NbScO4 (P-4m2) was studied in BLYP, where its calculated smallest direct gap equals 2.208 eV. In experiments on NbScO4 (monoclinic wolframite-type, P2/c), the band gap is 4.8 eV (powder, UV-vis diffuse reflectance).
InFe2Ti (P4/mmm) was studied in RPA@PBEsol (remark: doubtful: it includes the strain energy of another functional's geometry), where its formation energy equals 0.0 eV/atom.
AuAgLa6O12 (C2/m) (-1.5% isotropic strain within the (001) plane) was studied in DFT (r2SCAN), where its volume equals 15 Å³/atom.
Within DFT (r2SCAN), YFeGa (P4/nmm) (-2% biaxial strain in the (110) plane) is found to have a density of states within about 0.2 eV of the Fermi level of 0.553 states/eV per atom, an energy relative to the unstrained cell of 9.703 meV/atom and a mean in-plane stress, positive in tension of -4.156 GPa.
AlB2-type WB2 was studied in r²SCAN+SOC, where its density of states within about 0.2 eV of the Fermi level equals 0.441 states/eV per atom.
Within r²SCAN+D3(BJ), C4H10O (P1) (at 3 GPa) is found to have a lowest optical phonon at the zone centre (negative if imaginary) of 87.03 cm⁻¹.
C20Cl14N4 (P-1) (at a pressure of 3 GPa) was studied in MGGAC, where its calculated band gap equals 1.6 eV.
Within N12, IrRbSbO6 (P312) is found to have a volume of 17 Å³/atom.
Within hybrid DFT (HSE06), β-TaNO (P21/c) is found to have a calculated band gap of 3.2 eV. In the lab, it shows a band gap of 2.4 eV.
PbSr4Te5 (I4/mmm) was studied in SevenNet-l3i5 (machine-learned potential), where its elastic constant C44 equals 10.21 GPa, its Poisson's ratio (Hill average) equals 0.288, its longitudinal speed of sound in a polycrystal equals 3.169 km/s, its transverse speed of sound in a polycrystal equals 1.728 km/s and its elastic Debye temperature equals 171.2 K.
Within RPA@r²SCAN, PdSe5 (C2/m) (remark: doubtful: it includes the strain energy of another functional's geometry) is found to have a formation energy of -0.1 eV/atom.
Lu2Ca2O5 (P4/mmm) was studied in DFT (r2SCAN), where its mean electron effective mass equals 0.40 m_e.